formula; space group; system; functional; theoretical energy band gap [eV]; measured
Sn4Ge2S3Te3; P2/m, monoclinic; at 1.5 GPa; r2SCAN meta-GGA; 0.00; -
indium bismuth selenide (InBi4Se7); P-3m1, trigonal; -2% biaxial strain in the (0001) plane; rVV10; 0.00; -
C4H8Cl2N8Zn; P21/c, monoclinic; at 1.5 GPa; HSE06+D3(BJ); 5.83; -
HfSi5N8; I-4, tetragonal; +2% biaxial strain in the (001) plane; GW (G0W0 from HSE06); 5.13; -
LaTlSeTe; P-6m2, hexagonal; -1.6% biaxial strain in the (0001) plane; HSE06 hybrid DFT; 1.82; -
zirconium titanium oxide (ZrTiO4); P2/c, monoclinic; -3% biaxial strain in the (010) plane; HSE06 hybrid DFT; 4.79; unstrained ZrTiO4 (alloy, Pbcn): band gap = 3.65 eV (diffuse reflectance at room temperature)
Hf5Zn; P4/mmm; -; r2SCAN meta-GGA; 0.00; -
bcc Ar; -; -; GW (G0W0 from LDA); 13.52; Ar (solid, Fm-3m): band gap = 14.17 eV (Wannier exciton series limit, exciton absorption spectra)